| formula | space group | system | expt. | theory | remark | result |
|---|---|---|---|---|---|---|
| CrPdAs(001) surface | Pnma, #62 | 7.5 Å thick | - | GGA-PBEsol | doubtful: the result may have an error that comes from the set-up or the analysis | largest local magnetic moment (spin contribution) 3.126 μB |
| SrSc2In3 | P4/mmm, #123 | - | - | GGA-PBEsol | - | incompressibility 54 GPa |
| Cr2Pd2C | R-3m | - | - | PBEsol+DMFT | - | largest screened d-shell local moment in the paramagnetic phase 0.494 μB; highest instantaneous on-site magnetic moment of the d electrons 2.002 μB; mass enhancement m*/m 1.382 |
| Co | P6/mmm, #191 | - | Co (Fm-3m): volume 11.13 Å³/atom (diffraction) | r²SCAN | - | V/N 10.8 Å³/atom |
| RhCo3(311) surface | Pm-3m, #221 | 5.4 Å thick | - | GGA-PBEsol | - | DOS near EF (about ±0.2 eV) 1.364 states/eV per atom; spin polarization near the Fermi level -53.23 %; largest local magnetic moment (spin contribution) 1.949 μB |
| La4Cu8Ge2SbP5 | Fmm2, #42 | - | - | r²SCAN | - | theoretical density 6.976 g/cm^3; average nearest-neighbor distance ⟨dNN⟩ 2.547 angstrom; unit cell dimension a 8.497 angstrom; lattice parameter b 8.509 angstrom; c-axis length 19.57 angstrom; mean nearest-neighbour (NN) distance of antimony for a coordination number of 4 2.667 angstrom |
| In3AlN4 | Pm | Hg substituting for Al (site 1 of 2), 1 in 4 | - | GGA-PBEsol | - | calculated energy of the lowest unoccupied state relative to the highest occupied state 0.000 eV; calculated largest eigenvalue gap in the neighborhood of the Fermi level 0.206 eV |
| CoNi3 | P4/mmm | - | CoNi3 (Fm-3m): saturation moment per atom 0.9 μB (extrapolated to 0 K and infinite field, magnetic induction) | LDA | - | magnetic moment per atom 0.86 μB/atom |
| Ag4Al5(100) surface | I4/mmm, #139 | 4.3 Å thick | - | GGA-PBEsol | doubtful | DOS near EF (about ±0.2 eV) 0.252 states/eV per atom |
| Y2NiF8 | C2/m | (110) surface, 11.0 Å film | - | PBEsol+U | doubtful: it includes the strain energy of another functional's geometry | E_surf 1.09 J m-2 |
| Cd2Zn2S3Se | Amm2, #38 | phosphorus substituting for sulfur (site 2 of 2), substitution level 1/12 | - | MACE-MPA-0+D3(BJ) (machine-learned potential) | - | substitution energy 1.56 eV |
| NaSrBi(10-10) surface | P-62m, #189 | 14.4 Å thick | - | r²SCAN | - | calculated band-gap energy 0.62 eV |
| La2Zn3Ga2 | C2/m | - | - | LDA | - | E_form -0.47 eV/atom |
| Co3Cu | R-3m | (11-20) surface, 3.7 Å film | - | HISS | - | calculated band-gap energy 0.00 eV |
| PuRh3 | Pm-3m, #221 | neutral plutonium vacancy, 32-atom simulation cell, Pu-rich chemical potentials | - | SevenNet-0 (machine-learned potential) | - | formation energy E_f 0.84 eV |
| ThZn4(100) surface | I4/mmm, #139 | 8.4 Å thick | - | HSEsol | - | calculated band-gap energy 0.00 eV |